formula	space group	case	method	remark	result	experimental value
Pd2Ni2GeSi3	Pm	-	GGA-PBEsol	-	atomic volume 13.6 Å3/atom	-
gallium mononitride	-	-	GGA-PBE	-	ΔEf -0.46 eV atom⁻¹	formation enthalpy = -160 kJ/mol (298 K, thermochemical tables)
GeZrBi2Br2	-	atomically thin sheet	HSE	doubtful: this k-mesh is coarse for a metal	electron work function 4.59 eV	-
boron nitride	#194	+1% biaxial strain parallel to (0001)	rVV10	-	E(ε) − E(0) 5.839 meV/atom; ⟨σ∥⟩ (tension positive) 9.966 GPa	-